Computed values

According to r2SCAN+rVV10, anti-Th3P4-type Pr4As3 has a heat of formation of -1.49 eV per atom.
According to phonons at Γ and the response to a field (r2SCAN), monoclinic CuAuGa2Te4 in Pc, No. 7 (temperature: 600, bands: hse06, carriers: holes, doping: 19) has an ε_static as supplied to AMSET of 14.4 and an effective phonon energy for polar optical scattering of 18 meV.
According to r2SCAN+U, monoclinic Na2PbNiO4 in C2/c, No. 15 (temperature: 300) (remark: without scattering by spins) has a lattice thermal conductivity along the most conductive direction at 300 K (BTE, r2SCAN+U) of 4.08 W/mK, an average lattice thermal conductivity of the isotopically pure crystal at 300 K (BTE, r2SCAN+U) of 3.81 W/mK, an a-axis lattice thermal conductivity κ_lat at 300 K (r2SCAN+U, phonon BTE) of 3.69 W/mK, a r2SCAN+U phonon thermal conductivity in the b direction at 300 K from the Boltzmann transport equation of 4.08 W/mK and a r²SCAN+U Boltzmann transport lattice thermal conductivity κ_lat along [001] at 300 K of 3.68 W/mK.
According to fully quasi-harmonic phonons in HSE06 (with r2SCAN's k-mesh correction), hexagonal rhodium monoboride has an average linear thermal expansion coefficient at 300 K (HSE06, full QHA) of 7.9 10⁻⁶/K.
At the r2SCAN+rVV10 level, orthorhombic Zn2AuInSn2Te8 in P222, No. 16 shows a bulk modulus of 35 GPa.
According to ensemble Monte Carlo (on r2SCAN's valleys corrected by HSE06), tetragonal GeSiS4 in I-4, No. 82 (bands: hse06, direction: fastest, kelvin: 300, field: 20, length: 50) has a longitudinal electron mobility (∥ E, Monte Carlo) of 71 cm2/V·s.
At the DFT-HSE06 level, orthorhombic K2PdTe in Cmcm, No. 63 shows a heat of formation of -0.86 eV per atom.
According to r2SCAN+U, 3R-silver cobaltite (temperature: 300) has a lattice thermal conductivity along the most conductive direction at 300 K (BTE, r2SCAN+U) of 97.52 W/mK, an average lattice thermal conductivity of the isotopically pure crystal at 300 K (BTE, r2SCAN+U) of 80.14 W/mK, a relative weight of four-phonon processes in the scattering of heat-conducting phonons at 300 K (r2SCAN+U Boltzmann transport) of 10.0 %, a thermal-conductivity-weighted median phonon mean free path Λ_50 at 300 K (Boltzmann transport, r2SCAN with Hubbard U) of 101.4 nm, an a-axis lattice thermal conductivity κ_lat at 300 K (r2SCAN+U, phonon BTE) of 97.52 W/mK and a r2SCAN+U phonon thermal conductivity in the b direction at 300 K from the Boltzmann transport equation of 97.52 W/mK.
According to r2SCAN+rVV10, hexagonal Cs2W3Mo3Te6 in P-6, No. 174 has a crystal density of 7.58 g/cm3, an energy relative to competing phases of -2 meV per atom and an atomisation energy per atom of 4.78 eV per atom.
According to r2SCAN+U, monoclinic PbCu2O2 in C2/c, No. 15 has a bulk modulus of 57 GPa.
At the DFT-r2SCAN level, the (1 0 1) surface plane of tetrarooseveltite (bismuth orthoarsenate) shows an ionization potential of 6.60 eV.
According to r2SCAN+rVV10, Zn(IO3)2 in P21/c has an atomic volume of 14.2 Å^3/atom.
In experiments on AgGa0.5In0.5Te2 (alloy, I-42d), the band gap is 1.14 eV (film, optical absorption). At the DFT-HSE06 level, Ag2InGaTe4 in I-4 shows a theoretical bandgap of 1.13 eV.
At the DFT-r2SCAN level, orthorhombic V3N(2 0 1) surface in C2221, No. 20 shows an E_surf of 2.70 J/m2.
According to HSE06 with spin-orbit coupling where it matters, at 300 K, hexagonal silicon monophosphide in P63/mmc, No. 194 has an electron density-of-states effective mass (HSE06) of 2.26 m_e.
According to DD-r2SCANH, Al2SiO5 in Imm2 has a DD-r²SCANH direct–fundamental gap difference E_g,dir − E_g of 0.00 eV.
At the G0W0@r2SCAN, with spin-orbit coupling where it matters, averaged at 300 K, over all directions level, trigonal Ge3W4S11 in P-3, No. 147 (start: r²SCAN, carriers: holes) shows a G₀W₀ mean hole effective mass m_h* of 0.82 m_e.
At the linear response in r2SCAN level, hexagonal Pb3Sn in P63/m, No. 176 shows a total EPC strength of 2.24.
At the r2SCAN+rVV10 level, monoclinic RuSbAs(0 0 1) surface in P21/c, No. 14 shows an E_surf of 1.48 J/m2.
At the DFT-PBEsol level, hexagonal IrSb(11-20) surface in P63/mmc, No. 194 shows a vacuum work function of 4.92 eV.
According to DFT-r2SCAN, triclinic LiBa4Ge2ON5 in P-1, No. 2 has an atomic volume of 18.3 Å^3/atom.
At the DFT-r2SCAN level, orthorhombic Sc3O4 in Cmcm, No. 63 shows an atomic volume of 11.1 Å^3/atom.
According to DFT-r2SCAN, Sc3Fe in Cmcm has an atomic volume of 20.8 Å^3/atom.
Experiment gives AlBO3 (R-3c) a volume of 7.91 Å³/atom (diffraction). According to DFT-r2SCAN, calcite-type AlBO3 in R-3c has an atomic volume of 7.9 Å^3/atom.
According to r2SCAN+rVV10, rhombohedral Hf3Nb3Sb2 in R32, No. 155 has a heat of formation of -0.32 eV per atom.
At the a fit to the RPA's screening (on r2SCAN's bands) level, InGeSiP in Cc shows a range-separation parameter μ of 1.20 Å⁻¹.
At the Boltzmann equation in PET-MAD, on a structure that the potential relaxed and DFT didn't level, LiInSi in F-43m (temperature: 300) shows a direction-averaged lattice thermal conductivity at 300 K from the phonon BTE with a machine-learning interatomic potential of 10.60 W/mK, a maximum directional lattice thermal conductivity κ_lat at T = 300 K (BTE with MLIP force constants) of 10.60 W/mK, a lattice thermal conductivity along the least conductive direction at 300 K (BTE, machine-learned potential) of 10.60 W/mK, a ratio of largest to smallest principal lattice thermal conductivity at 300 K from the phonon Boltzmann equation with a machine-learnt potential of 1.00, an orientation-averaged phonon thermal conductivity at 300 K excluding phonon-isotope scattering (BTE with MLIP force constants) of 10.68 W/mK and an average phonon linewidth-to-frequency ratio at 300 K from the Boltzmann transport equation with a machine-learned interatomic potential of 1.67 %.
At the r2SCAN+U level, VF2 in Pnma shows a shear modulus of elasticity of 24 GPa and an elastic modulus of 60 GPa.
According to phonons alone in r2SCAN, at 300 K, tetragonal LuFeCoSi2 in I-4m2, No. 119 has a r2SCAN electron mean free path at 300 K of 10.7 nm.
According to DFT-r2SCAN, DyZrHg2 in Fm-3m (remark: 4f moments left out; the magnetic order is undecided) has a highest magnetic moment on any atom of 0.56 μB, a μ_0M of 0.14 T, an unsigned degree of spin polarisation at E_F of 18 % and an energy change from FM to the most stable non-FM ordering of 4 meV per magnetic atom.
According to DFT-r2SCAN, cubic Ba2Ir3O9 in I23, No. 197 has a crystal density of 7.82 g/cm3, an energy relative to competing phases of -6 meV per atom, an atomisation energy per atom of 5.24 eV per atom and a density of states at the Fermi level of 0.33 per eV per atom.
According to PBEsol, with HSE06's band energies, aluminium antimonide (carriers: electrons) has a best-axis electron mobility from a full-matrix-element calculation of 360 cm2/V·s, an electron weighted mobility μ_w (mobility × DOS mass^(3/2)) of 550 cm2/V·s, an electron transport lifetime τ_tr of 71 fs, a thermopower magnitude at an electron density of 10¹⁸ cm⁻³ from the same model of 460 μV/K, a share of electron resistivity from LA and TA phonon scattering (nearest 5%) of 35 % and an n-type density-of-states effective mass from HSE06 bands of 1.34 m_e.